DFT results

| Crystal | Symmetry | System | observed | Theory | Remark | Result |
|---|---|---|---|---|---|---|
| Sc5AgS8 | F-43m | - | - | HSE | - | calculated band gap 2.41 eV |
| Zn5S3SeTe | R3m | +3% (10-10) biaxial strain | - | r²SCAN | - | calculated band gap 0.32 eV |
| Rb2KTlI4 | P2/m | under uniaxial strain of +1.2% in the [100] direction | - | HSE | - | calculated smallest direct gap 4.308 eV |
| Ti2GeN | R-3m | - | - | HSE | - | volume 12.8 Å³ per atom |
| wurtzite ZnS | P63mc | -4.5% uniaxial strain along [1-100] | unstrained ZnS (2H, P63mc): band gap 3.91 eV (2 K, gap at Gamma) | WC | - | calculated smallest direct gap 1.980 eV |
| Ta2Fe3Mn | R-3m | - | - | PBEsol+SOC | - | net moment 0.99 μB per atom |
| magnesium tin nitride (MgSnN2) | Pna21 | - | - | PET-OMAD-S+D3(BJ) (machine-learned potential) | - | energy of formation -0.55 eV per atom |
| PdAuPtSn2 | P3m1 | - | - | r²SCAN+rVV10 | - | density of states within about 0.2 eV of the Fermi level 0.332 states/eV per atom |
| ZnSbAs | P3m1 | on the lattice of HgSbAs | - | PET-OMAD-S (machine-learned potential) | - | lowest optical phonon at the zone centre (negative if imaginary) 68.53 cm⁻¹ |
| Ti2VGe2Si4 | C222 | - | - | GGA-PBEsol | without LO-TO splitting | top optical phonon 391 cm⁻¹ |
| SrInSiH | P3m1 | - | - | MGGAC | - | mean electron mass 0.28 electron masses |
| SnGeSiO6 | P312 | - | - | revPBE0 | - | lowest optical phonon at the zone centre (negative if imaginary) 218.6 cm⁻¹ |
| ZrTiAl2 | P4/mmm | - | - | HSE | - | volume 17.7 Å³ per atom |
| BaSrPtZn | R3m | - | - | GGA-PBEsol | - | resistivity at 300 K 39.2 μΩ cm |
| Ta3AlC2 | P63/mmc | under uniaxial strain of +0.5% in the [1-100] direction | - | GGA-PBEsol | without LO-TO splitting | top optical phonon 706 cm⁻¹ |
| Ca2HfNbN4 | P2/m | - | - | GGA-PBEsol | - | density of states within about 0.2 eV of the Fermi level 0.212 states/eV per atom; shear modulus (Hill average) 146.5 GPa; Young's modulus (Hill average) 350.9 GPa; Poisson's ratio (Hill average) 0.198; longitudinal speed of sound in a polycrystal 7.501 km/s; transverse speed of sound in a polycrystal 4.605 km/s |
| TiAuCl6 | P-1 | on the lattice of ZrAuCl6 | - | rVV10 | - | lowest optical phonon at the zone centre (negative if imaginary) 54.77 cm⁻¹ |
| Sb3Se2 | R-3m | -1.2% (0001) biaxial strain | - | r²SCAN | - | density of states within about 0.2 eV of the Fermi level 0.578 states/eV per atom; energy relative to the unstrained cell 1.777 meV/atom; mean in-plane stress, positive in tension -0.879 GPa |
| Pb4CdSTe4 | R-3m | - | - | GGA-PBEsol | doubtful | mean electronic relative permittivity 25.69; long-wavelength refractive index (mean over directions) 5.069 |
| Ba4SeTe3 | Cmmm | +1.6% (001) biaxial strain | - | SevenNet-0 (machine-learned potential) | - | volume 42.0 Å³ per atom |
| In3GaAlSb5 | Cm | - | - | LDA | doubtful: the gap is so narrow that the bands may be crossed or inverted | calculated smallest direct gap 0.064 eV |
| Sc2HfN2 | R-3m | - | - | PET-MAD-S 1.6 (machine-learned potential) | - | energy of formation -1.66 eV per atom |
| In4AlGaN6 | Pm | - | - | HSE | - | shortest distance from N to its first shell of neighbours 1.904 Å; longest distance from N to its first shell of neighbours 2.182 Å |
| Cs4CuBr3 | Cmmm | - | - | PET-MAD-S 1.6+D3(BJ) (machine-learned potential) | - | shear modulus (Hill average) 5.21 GPa; Young's modulus (Hill average) 13.44 GPa; highest zone-centre vibration of the computed cell 80.15 cm⁻¹; Poisson's ratio (Hill average) 0.289; longitudinal speed of sound in a polycrystal 2.192 km/s; transverse speed of sound in a polycrystal 1.195 km/s |
| Al4SiGe3P4 | Cm | +2% biaxial strain in the (001) plane | - | r²SCAN | - | lattice constant a 19.82 Å; lattice constant b 3.980 Å; lattice constant c 6.685 Å; density 3.031 g/cm³; mean distance to the nearest neighbour 2.395 Å; shortest distance from Al to its first shell of neighbours 2.386 Å |
| In5As3O3 | Pmm2 | - | - | SevenNet-l3i5 (machine-learned potential) | - | energy of formation -0.61 eV per atom |
| TaNb2Mo5 | I4/mmm | -0.5% (001) biaxial strain | - | r²SCAN | - | volume 16.3 Å³ per atom |
| Li5AuO2Te | P4/mmm | - | - | r²SCAN | - | energy of formation -1.40 eV per atom |
| defect chalcopyrite CdGa2S4 | I-4 | - | volume 22.37 Å³/atom (diffraction) | BEEF-vdW | - | volume 23.8 Å³ per atom |
| Au2Sb | P63/mmc | - | - | HSE12s | - | calculated band gap 0.00 eV |
| Cs2KInI4 | P2/m | - | - | GGA-PBEsol | - | mean electron mass 0.51 electron masses |
| germanium disulfide (GeS2) | P42/nmc | - | GeS2 (amorphous): optical gap 3.15 eV | HISS+SOC | - | calculated band gap 2.84 eV |